First-principles data

With DD-r²SCANH with spin-orbit coupling, we obtain for Lu6Te15Y4 (space group #12) a computed band gap E_g of 1.15 eV.
Calculations on Al2O6W (space group #162) with DD-r²SCANH with spin-orbit coupling yield a computed band gap E_g of 4.37 eV.
Calculations on GeSi5 (space group #36) with HSE06+D3 yield a computed band gap E_g of 0.88 eV.
Calculations on GeKO5Ta (space group #52) with HSE06 hybrid DFT yield a computed band gap E_g of 5.57 eV.
Calculations on O17Sr7V4 (space group #166) with HSE06 hybrid DFT yield a computed band gap E_g of 4.97 eV.
Calculations on BeMgNaScSe5Zn (space group #160) with HSE06 hybrid DFT yield a computed band gap E_g of 2.40 eV.
Calculations on CaSiAs2 (space group I-42d) with HSE06 hybrid DFT yield a computed band gap E_g of 1.55 eV.
Calculations on double perovskite AlNbO6Sr2 with an optimally tuned hybrid with spin-orbit coupling yield a computed band gap E_g of 5.20 eV.
With HSE06 hybrid DFT, we obtain for AlLa3Li2O12Ta2 (space group #142) a computed band gap E_g of 5.79 eV.
Experiment gives BaN2O2Si2 (phase not stated) a band gap of 6.6 eV. Calculations on BaN2O2Si2 (space group #14) with HSE06 hybrid DFT yield a computed band gap E_g of 5.36 eV.
With HSE06 hybrid DFT, we obtain for Hf2Li4N5Sc (space group #11) a computed band gap E_g of 2.42 eV.
With HSE06 hybrid DFT, we obtain for AuBa2N (space group #166) a computed band gap E_g of 1.07 eV.
With r2SCAN meta-GGA, we obtain for AsKO6Te (space group #163) a computed band gap E_g of 3.77 eV.
With HSE06 hybrid DFT, we obtain for Li11O16Ti5 (space group #2) a computed band gap E_g of 4.07 eV.
Calculations on Sn7Nb12O44 (space group P-1) with HSE06 hybrid DFT yield a computed band gap E_g of 4.14 eV.
Experiment gives O3Te (VF3-type rhombohedral (phase I, beta-O3Te), R-3c) a band gap of 3.25 eV (powder). With HSE06 hybrid DFT, we obtain for O3Te (space group #227) a computed band gap E_g of 2.18 eV.